germanium carbide [R3m] was studied in PET-MAD-S 1.6 (machine-learned potential), where its atomic volume equals 11.9 Å^3/atom.

In the lab, unstrained BaTiO3 (perovskite, P4mm) shows a band gap of 3.3 eV (approximate). Within hybrid DFT (HSE06), rhombohedral BaTiO3 [R3m] (+0.5% uniaxial strain along [11-20]) is found to have a theoretical band gap of 3.74 eV.

In the lab, LuBO3 (R-3c) shows a volume of 11.31 Å³/atom (diffraction). lutetium borate [Pmmn] was studied in PET-OMAD-S (machine-learned potential), where its atomic volume equals 11.8 Å^3/atom.

LaZr<sub>2</sub>CoIr [Cmcm] was studied in DFT (r2SCAN), where its D<sub>calc</sub> equals 8.865 g/cc, its mean nearest-neighbor separation equals 2.691 Å, its cell length a equals 6.400 Å, its lattice parameter b equals 10.49 Å, its lattice parameter c equals 6.392 Å and its average distance from the Zr site to its 4 nearest neighbors equals 2.660 Å.

Within vdW-DF-cx, CsAuTe<sub>2</sub>Se [C2/c] (remark: doubtful: it includes the strain energy of another functional's geometry) is found to have a ΔE<sub>mix</sub> vs. C2/c CsAuSe<sub>3</sub> and C2/c CsAuTe<sub>3</sub> of 5.63 meV/atom.

Experimentally, Ga (Cmcm) has a volume of 18.68 Å³/atom (257 K, diffraction). Within DFT (r2SCAN), Ga [Cmcm] is found to have an atomic volume of 18.2 Å^3/atom.

Within vdW-DF2, In<sub>3</sub>AlAs<sub>3</sub>Sb [R3m] is found to have a formation energy from the elements of -0.24 eV per atom.

Within DFT (r2SCAN), AlNb2Mo2W [Cm] is found to have a density of states within about 0.4 eV of the Fermi energy of 0.749 states/eV per atom, a shear modulus (VRH average) of 69.94 GPa, a VRH Young's modulus of 189.2 GPa, a highest phonon frequency at q = 0 for the cell used in the calculation of 339.2 1/cm, a ΔE<sub>mix</sub> vs. Cmmm AlNb<sub>2</sub>Mo<sub>3</sub> and Cmmm AlNb<sub>2</sub>W<sub>3</sub> of 4.662 meV/atom and a Poisson's ratio (Voigt–Reuss–Hill average) of 0.353.